Computed values

We ran r2SCANh on SrY<sub>2</sub>TiO<sub>6</sub> (P2<sub>1</sub>) and found that its theoretical band gap is 4.8 eV.
When Sr<sub>3</sub>GdMn<sub>2</sub>O<sub>8</sub> (Amm2) is calculated with r²SCAN (remark: the magnetic order is undecided), the magnetic moment is 0.0 μB per atom.
We ran r²SCAN on LiOH·4H<sub>2</sub>O (P1) and found that its formation energy is -1.1 eV per atom.
We ran r2SCAN+U on AgMn<sub>3</sub>O<sub>6</sub> (C2/m) (remark: the magnetic order is undecided) and found that its largest atomic moment is 3.30 μB, its magnetisation is 1.00 T and its lead of parallel spins over the best other order is 0.0 meV per magnetic atom.
We ran r2SCAN+U on Mn<sub>2</sub>(CO<sub>3</sub>)(SeO<sub>3</sub>) (Pc) and found that its density is 4.26 g/cm³ and its energy above competing phases is 69 meV/atom.
We ran r2SCAN+rVV10 on RbOCN (Pbcm) and found that its density is 3.01 g/cm³, its energy above competing phases is -7 meV/atom and its cohesive energy is 5.16 eV/atom.
We ran r2SCAN+rVV10 on Ba2SnOS3 (Ama2) and found that its formation energy is -2.0 eV per atom.
When alpha-VO(SO<sub>4</sub>) (P4/n) is calculated with r2SCAN+rVV10 (remark: the magnetic order is undecided), the largest atomic moment is 0.71 μB, the magnetisation is 0.15 T and the lead of parallel spins over the best other order is 0.0 meV per magnetic atom.
When Ba<sub>2</sub>CoFeO<sub>6</sub> (R-3m) is calculated with r2SCAN+U, the largest atomic moment is 3.86 μB, the magnetisation is 0.46 T and the lead of parallel spins over the best other order is 8 meV per magnetic atom.
We ran r²SCAN on ScMn<sub>6</sub>Ga<sub>2</sub>Sn<sub>4</sub> (P6/mmm) and found that its theoretical band gap is 0.0 eV.
When WMoCl6 (P-31m) is calculated with r2SCAN+U+rVV10, the theoretical band gap is 3.3 eV.
When ordered Mg<sub>0.5</sub>Hg<sub>1.5</sub>Hf (P4/mmm) is calculated with r²SCAN, the formation energy is -0.1 eV per atom.
We ran r²SCAN on KMnFeAs2 (P42/mmc) and found that its volume is 23 Å³ per atom.
We ran r²SCAN on ZrOsSi (Ima2) and found that its bulk modulus is 226 GPa.
When LiC<sub>6</sub>Br (P-6m2) is calculated with HSE06, the theoretical band gap is 0.1 eV.
When Dion–Jacobson perovskite RbSr<sub>2</sub>Nb<sub>3</sub>O<sub>10</sub> is calculated with r²SCAN, the magnetic moment is 0.0 μB per atom.
When Y<sub>2</sub>Co<sub>2</sub>IrB<sub>6</sub> (Cmmm) is calculated with r²SCAN, the shear modulus is 148 GPa and the Young's modulus is 361 GPa.
We ran r²SCAN on Li<sub>8</sub>Hg<sub>3</sub>S<sub>6</sub> (C2) and found that its formation energy is -1.1 eV per atom.
When RuBa2Cl6 (Fm-3m) is calculated with PBE, the density is 4.30 g/cm³, the energy above competing phases is 127 meV/atom and the cohesive energy is 3.93 eV/atom.
When theta-TaN (P-6m2) (spin polarization neglected) is calculated with r²SCAN, the shear modulus is 258 GPa and the Young's modulus is 625 GPa. In experiments on TaN (ε, P-62m), the Young's modulus is 575.65 GPa (293 K).
We ran PBE on CuIrDyGe2 (P4/nmm) and found that its density is 10.47 g/cm³, its energy above competing phases is 40 meV/atom and its states at Fermi level is 0.45 per eV per atom.
When UAsN (P4/nmm) is calculated with r2SCAN+rVV10, the magnetic moment is 0.6 μB per atom.
When MnF3 (Imma) is calculated with r2SCAN+U, the volume is 14 Å³ per atom. As measured, MnF3 (C2/c) has a volume of 12.55 Å³/atom (diffraction).
When Ba<sub>3</sub>In<sub>2</sub>S<sub>5</sub>I<sub>2</sub> (I4/mmm) is calculated with r²SCAN, the magnetic moment is 0.0 μB per atom.